DFT results

Within r2SCAN, orthorhombic K₂AgTaS₄ [Fddd] is found to have a harmonic average of the effective mass of holes over crystal directions of 1.397 m_0. Within PBEsol, LaFeO3 [Pnma] is found to have a DOS within ~0.4 eV of E_F of 0.534 states/eV per atom, a spin polarization P close to the Fermi level of -62.17 % and a largest on-site spin moment of 2.562 μB. Measurements on LaFeO3 (Pnma) find an ordered moment of 3.77 μB (powder, for Fe, time-of-flight neutron diffraction). Within PBE, cubic BaZnFeH₆ [F4̄3m] (remark: doubtful) is found to have a harmonic average of the effective mass of holes over crystal directions of 7.274 m_0. orthorhombic SnSrHf₂O₆ [Pmm2] was studied in PBE, where its lowest optical-branch frequency at the BZ center (negative for an imaginary mode) equals 48.66 cm^-1. SnS2 [I-42d] was studied in PBE+D3(BJ)+SOC (remark: doubtful: it includes the strain energy of another functional's geometry), where its formation enthalpy equals -0.41 eV per atom. As measured, SnS2 (berndtite, P-3m1) has a formation enthalpy of -40 kcal/mol, or -0.578 eV/atom. Within PBE, orthorhombic SnPb₃Se₄ [Cmmm] (-1.5% (001) biaxial strain) is found to have an energy relative to the unstrained structure of 3.817 meV atom⁻¹ and a mean in-plane stress (negative in compression) of -1.383 GPa. L12 Fe₃Pt [Pm3̄m] (external pressure of 3 GPa) was studied in PBE, where its lattice parameter a equals 3.714 Å, its mass per unit volume equals 11.75 g cm⁻³ and its ⟨d_NN⟩ equals 2.626 Å. As measured, Fe3Pt (Pm-3m) at ambient pressure has a = 3.87 Å (diffraction). Within PET-OMat-S (machine-learned potential), Cs2PbCdBr6 [P4/mmm] (at 1.5 GPa) is found to have an average volume per atom of 37.1 Å3/atom. Within SevenNet-l3i5 (machine-learned potential), CsCl-type VRu (+1% (001) biaxial strain) is found to have an average volume per atom of 13.8 Å3/atom. When unstrained VRu (Pm-3m) is measured, the volume is 13.37 Å³/atom (diffraction). orthorhombic ScPb₂NbO₆ [Pmm2] (+0.8% strain applied along the [010] axis) was studied in r2SCAN, where its lattice parameter a equals 4.014 Å, its unit-cell parameter b equals 8.153 Å, its c-axis length equals 4.264 Å, its mass per unit volume equals 7.714 g cm⁻³, its ⟨d_NN⟩ equals 2.043 Å and its maximum distance from Nb to its first-shell neighbors equals 2.031 Å. trigonal Cu₂GaScO₄ [P3̄m1] ([112̄0]–[0001] shear strain: +5.4%) was studied in PBEsol, where its energy relative to the unstrained structure equals 2.503 meV atom⁻¹ and its shearing stress equals 1.281 GPa. orthorhombic Dy₂MnNi₂Si₅ [Ibam] was studied in PBE, where its formation enthalpy equals -0.75 eV per atom. Within MACE-MPA-0 (machine-learned potential), γ′-trinickel aluminide (+0.8% strain applied along the [001] axis) is found to have an energy relative to the unstrained structure of 0.203 meV atom⁻¹ and a uniaxial stress σ (positive in tension) of 0.742 GPa. hexagonal Be₂TaVC₂ [P6̄m2] (-0.75% (101̄0) biaxial strain) was studied in PBEsol, where its DOS within ~0.2 eV of E_F equals 0.454 states/eV per atom, its energy relative to the unstrained structure equals 1.786 meV atom⁻¹ and its mean in-plane stress (negative in compression) equals -3.957 GPa. Within TPSS, B31 nickel monosilicide (external pressure of 5 GPa) is found to have a DOS within ~0.2 eV of E_F of 0.241 states/eV per atom. Within LDA, tetragonal Pb₂TaSnO₆ [P4/mmm] (remark: doubtful: it includes the strain energy of another functional's geometry) is found to have a formation enthalpy of -2.06 eV per atom. orthorhombic MgInB₂C₂ [Pmm2] was studied in PBE (remark: doubtful: it includes the strain energy of another functional's geometry), where its formation enthalpy equals 0.30 eV per atom. Within PBEsol, monoclinic sodium azide is found to have a shortest Na–neighbor distance in the first coordination shell of 2.477 Å and a maximum distance from Na to its first-shell neighbors of 2.512 Å. Within GLLB-SC, Li8HfO6 [R-3] (+2% uniaxial strain along [0001]) is found to have an electron effective mass m* of 0.68 m_0. Within r2SCAN, MnFeNi2 [P4/mmm] (-3% biaxial strain in the (001) plane) is found to have a magnetic moment per atom of 0.00 μB/atom. Ga3AlSbAs3 [Pm] was studied in LDA (remark: doubtful: it includes the strain energy of another functional's geometry), where its formation enthalpy equals -0.27 eV per atom. Within PBEsol, monoclinic RuCoNi [C2/m] (+1.5% strain applied along the [010] axis) is found to have a DOS within ~0.2 eV of E_F of 1.390 states/eV per atom, a spin polarization P close to the Fermi level of -16.64 %, a largest on-site spin moment of 1.368 μB, an energy relative to the unstrained structure of 2.292 meV atom⁻¹ and a uniaxial stress σ (positive in tension) of 4.103 GPa. Within PBEsol, monoclinic LaAgW₂O₈ (silver lanthanum double tungstate) [C2/m] (remark: doubtful) is found to have a harmonic average of the effective mass of holes over crystal directions of 3.082 m_0. Within PET-OMat-S (machine-learned potential), cubic ZnTe (zinc telluride) [F4̄3m] (+2.4% biaxial strain in (001), no Poisson relaxation) is found to have an energy relative to the unstrained structure of 8.914 meV atom⁻¹ and a mean in-plane stress (negative in compression) of 1.980 GPa. trigonal Mo₂Ti₂S₇Se [P3m1] was studied in MACE-MPA-0 (machine-learned potential) (remark: doubtful: it includes the strain energy of another functional's geometry), where its formation enthalpy equals -0.92 eV per atom. Nb5N6 [P63/mcm] was studied in PET-MAD-S 1.6 (machine-learned potential), where its average volume per atom equals 11.1 Å3/atom. Measurements on Nb5N6 (P63/mcm) find a volume of 11.02 Å³/atom (diffraction). Within PBEsol, WCu [R-3m] (on the lattice of WNi) is found to have a DOS within ~0.2 eV of E_F of 0.616 states/eV per atom and an avg. Fermi velocity v_F of 5.660 10⁵ m/s. Within MACE-MPA-0 (machine-learned potential), orthorhombic Cu₄Mn₄PAs₃ [Amm2] (-2% (001) biaxial strain) (remark: not the ground state) is found to have an average volume per atom of 13.7 Å3/atom. Within rev-vdW-DF2, monoclinic ordered W₀.₂₅Mo₀.₇₅O₃ [Pm] (-1.5% biaxial strain in (001), no Poisson relaxation) is found to have a harmonic average of the effective mass of holes over crystal directions of 1.764 m_0, an energy relative to the unstrained structure of 6.436 meV atom⁻¹ and a mean in-plane stress (negative in compression) of -5.143 GPa. Within PBE, a nanosheet of SnPtS₄ (strained +2% along both in-plane axes) is found to have a ⟨d_NN⟩ of 2.451 Å, a thickness between the outermost atoms of 2.746 Å, a shortest S–neighbor distance in the first coordination shell of 2.414 Å and a maximum distance from S to its first-shell neighbors of 2.614 Å. Within PBE, hexagonal Y₂InGaO₆ [P6̄m2] is found to have a harmonic average of the effective mass of holes over crystal directions of 1.221 m_0. Within PBE, cubic GdPtHgMg [F4̄3m] (constrained to the GdPtHgCd lattice) is found to have a magnetic moment per atom of 1.79 μB/atom.